DFT-PBEsol run on C2 Mo1 Ta1 V1 (R3m) finished: electronic density of states near the Fermi level (within about 0.2 eV) = 0.625 states/eV per atom, GH = 146.3 GPa, VRH-averaged elastic modulus E = 374.9 GPa, elastic constant C11 = 486.7 GPa, elastic constant C12 = 132.7 GPa, elastic constant C13 = 218.2 GPa
RPBE run on CrB-type MoB finished: electronic density of states near the Fermi level (within about 0.2 eV) = 0.469 states/eV per atom, mean Fermi speed = 5.590 10⁵ m/s
DFT-PBE run on L1₂-ordered Pt3Ag (remark: doubtful) finished: electronic density of states near the Fermi level (within about 0.2 eV) = 0.960 states/eV per atom
DFT-PBEsol run on LaZn (Pm-3m), on the lattice of YZn finished: electronic density of states near the Fermi level (within about 0.2 eV) = 0.875 states/eV per atom, mean Fermi speed = 5.327 10⁵ m/s
DFT-r2SCAN run on A15 V3Ir (Pm-3n) finished: electronic density of states near the Fermi level (within about 0.2 eV) = 0.575 states/eV per atom
DFT-PBEsol run on D022 TiAl3 (I4/mmm), -1% uniaxial strain along [110] finished: electronic density of states near the Fermi level (within about 0.2 eV) = 0.422 states/eV per atom, mean Fermi speed = 4.706 10⁵ m/s, direction-averaged ωp = 4.301 eV, ρ0λ averaged over transport directions = 14.23 10⁻¹⁶ Ω m², energy difference ΔE with respect to the unstrained lattice = 1.374 meV per atom, uniaxial stress (tension positive) = -2.825 GPa
DFT-PBEsol run on WC-type MoC, at 5 GPa finished: electronic density of states near the Fermi level (within about 0.2 eV) = 0.207 states/eV per atom, mean Fermi speed = 5.789 10⁵ m/s, direction-averaged ωp = 4.351 eV, intraband plasma frequency ωp (E ∥ ab) = 4.508 eV, free-carrier plasma energy in the c direction = 4.017 eV, ρ0λ averaged over transport directions = 15.89 10⁻¹⁶ Ω m²
DFT-PBE run on tetra-auricupride (AuCu), at 12 GPa finished: electronic density of states near the Fermi level (within about 0.2 eV) = 0.302 states/eV per atom, mean Fermi speed = 10.94 10⁵ m/s
DFT-PBE run on Mo1 N2 V1 (Imm2) finished: electronic density of states near the Fermi level (within about 0.2 eV) = 0.494 states/eV per atom, mean Fermi speed = 3.894 10⁵ m/s
LDA (VWN) run on Mo3 Ti1 (P2/m), on the lattice of WMo3 finished: electronic density of states near the Fermi level (within about 0.2 eV) = 0.828 states/eV per atom, mean Fermi speed = 4.454 10⁵ m/s
DFT-PBE run on C15 LaPt2 finished: electronic density of states near the Fermi level (within about 0.2 eV) = 0.390 states/eV per atom
DFT (LDA) run on antiperovskite Sc3InC (Pm-3m) (remark: doubtful) finished: electronic density of states near the Fermi level (within about 0.2 eV) = 0.159 states/eV per atom
DFT-PBEsol run on B2 Ir3 La1 (P6/mmm) finished: electronic density of states near the Fermi level (within about 0.2 eV) = 0.387 states/eV per atom, intraband plasma frequency ωp (E ∥ ab) = 3.486 eV, ρ0λ averaged over transport directions = 16.49 10⁻¹⁶ Ω m², ρ0λ within the basal plane = 22.47 10⁻¹⁶ Ω m², c-axis resistivity–mean free path product = 10.76 10⁻¹⁶ Ω m²
DFT-PBEsol run on AlB2-type HfB2 (P6/mmm), +3% shear strain between [1-100] and [11-20] finished: electronic density of states near the Fermi level (within about 0.2 eV) = 0.097 states/eV per atom, direction-averaged ωp = 4.606 eV, ρ0λ averaged over transport directions = 22.62 10⁻¹⁶ Ω m², energy difference ΔE with respect to the unstrained lattice = 7.471 meV per atom, tangential stress = 8.282 GPa
BLYP run on Mo2 W1 (P-3m1) finished: electronic density of states near the Fermi level (within about 0.2 eV) = 0.610 states/eV per atom, mean Fermi speed = 7.139 10⁵ m/s
DFT-r2SCAN run on C1 N1 Nb1 Ti1 (P3m1) finished: electronic density of states near the Fermi level (within about 0.2 eV) = 0.404 states/eV per atom, mean Fermi speed = 3.459 10⁵ m/s, GH = 163.3 GPa, VRH-averaged elastic modulus E = 408.9 GPa, elastic constant C11 = 492.8 GPa, elastic constant C12 = 115.8 GPa [experimental value: C1 N1 Nb1 Ti1 (alloy, Fm-3m): Young's modulus = 460 GPa (sound velocity)]
DFT-PBE run on W (Im-3m), -2% biaxial strain in the (001) plane finished: electronic density of states near the Fermi level (within about 0.2 eV) = 0.459 states/eV per atom, mean Fermi speed = 8.228 10⁵ m/s, energy difference ΔE with respect to the unstrained lattice = 24.25 meV per atom, average in-plane normal stress (+ tensile, − compressive) = -12.02 GPa, direction-averaged ωp = 8.073 eV, intraband plasma frequency ωp (E ∥ ab) = 8.126 eV [experimental value: unstrained W (Im-3m): plasma energy = 7 eV (infrared surface-wave interferometry), plasma energy = 6.4 eV]
DFT-PBE run on Bi1 Pd1 (P6_3/mmc) finished: electronic density of states near the Fermi level (within about 0.2 eV) = 0.491 states/eV per atom, mean Fermi speed = 8.214 10⁵ m/s
DFT (LDA) run on Nb1 Ni1 Ru1 Si2 (I-4m2) finished: electronic density of states near the Fermi level (within about 0.2 eV) = 0.537 states/eV per atom
DFT (LDA) run on fluorite-type CoSi2 (Fm-3m), +1% uniaxial strain along [110] finished: electronic density of states near the Fermi level (within about 0.2 eV) = 0.336 states/eV per atom, mean Fermi speed = 7.537 10⁵ m/s, energy difference ΔE with respect to the unstrained lattice = 0.888 meV per atom, uniaxial stress (tension positive) = 2.348 GPa
optB88-vdW run on rock-salt TiC (Fm-3m) finished: electronic density of states near the Fermi level (within about 0.2 eV) = 0.148 states/eV per atom, GH = 179.9 GPa, VRH-averaged elastic modulus E = 436.7 GPa, elastic constant C11 = 517.6 GPa, elastic constant C12 = 122.5 GPa, elastic constant C44 = 169.0 GPa [experimental value: shear modulus = 186 GPa (single crystal, 298 K), Young's modulus = 430 GPa (whisker), C11 = 500 GPa, C12 = 113 GPa (cubic, single crystal, 298 K), C44 = 175 GPa (NaCl structure)]
DFT-PBEsol run on ordered GaP0.5Sb0.5 (P3m1), on the lattice of Ga2PAs finished: electronic density of states near the Fermi level (within about 0.2 eV) = 0.074 states/eV per atom
vdW-DF-cx run on AlB2-type MgB2 (P6/mmm), -0.8% uniaxial strain along [0001] finished: electronic density of states near the Fermi level (within about 0.2 eV) = 0.236 states/eV per atom, mean Fermi speed = 8.320 10⁵ m/s, energy difference ΔE with respect to the unstrained lattice = 0.556 meV per atom, uniaxial stress (tension positive) = -2.424 GPa
DFT-PBEsol run on B6 La1 (Pm-3m), at 2.5 GPa finished: electronic density of states near the Fermi level (within about 0.2 eV) = 0.127 states/eV per atom
LDA (VWN) run on La1 Ru2 (P6/mmm) finished: electronic density of states near the Fermi level (within about 0.2 eV) = 1.153 states/eV per atom, mean Fermi speed = 3.154 10⁵ m/s
DFT-r2SCAN run on C1 Nb2 (P-3m1) finished: electronic density of states near the Fermi level (within about 0.2 eV) = 0.332 states/eV per atom, GH = 103.9 GPa, VRH-averaged elastic modulus E = 271.5 GPa, elastic constant C11 = 426.4 GPa, elastic constant C12 = 153.3 GPa, elastic constant C13 = 123.8 GPa
DFT-r2SCAN run on Al2 Co1 Cu1 (Fm-3m), on the lattice of RhCuAl2 finished: electronic density of states near the Fermi level (within about 0.2 eV) = 0.546 states/eV per atom, mean Fermi speed = 4.482 10⁵ m/s, near-EF spin polarization = -58.20 %, maximum local spin moment = 0.968 Bohr magnetons
BLYP run on rock-salt ScSb (Fm-3m), at 1.5 GPa finished: electronic density of states near the Fermi level (within about 0.2 eV) = 0.171 states/eV per atom, mean Fermi speed = 6.032 10⁵ m/s
DFT-PBE run on Au1 Ga1 Pd1 Sn1 (P3m1) finished: electronic density of states near the Fermi level (within about 0.2 eV) = 0.419 states/eV per atom, mean Fermi speed = 8.954 10⁵ m/s
PBE+SOC run on ordered Sn0.5Ge0.5 (Pmma) (remark: doubtful) finished: electronic density of states near the Fermi level (within about 0.2 eV) = 0.090 states/eV per atom
DFT-r2SCAN run on B1 Ta1 (Cmcm) finished: electronic density of states near the Fermi level (within about 0.2 eV) = 0.195 states/eV per atom, mean Fermi speed = 6.882 10⁵ m/s, direction-averaged ωp = 5.167 eV, ρ0λ averaged over transport directions = 14.32 10⁻¹⁶ Ω m²
DFT-PBEsol run on Al1 C1 Nb1 P1 (P3m1) finished: electronic density of states near the Fermi level (within about 0.2 eV) = 0.352 states/eV per atom, mean Fermi speed = 5.351 10⁵ m/s, GH = 48.42 GPa, VRH-averaged elastic modulus E = 130.1 GPa, elastic constant C11 = 228.8 GPa, elastic constant C12 = 164.6 GPa